ZrNi (P4/mmm), at 7.5 GPa | DFT (PBEsol) | volume 15.2 Å³/atom; vs measured: ZrNi (Cmcm) at ambient pressure: volume = 16.65 Å³/atom (diffraction)
Hg4SSe2Te (P3m1) | DFT (PBEsol) | volume 29.5 Å³/atom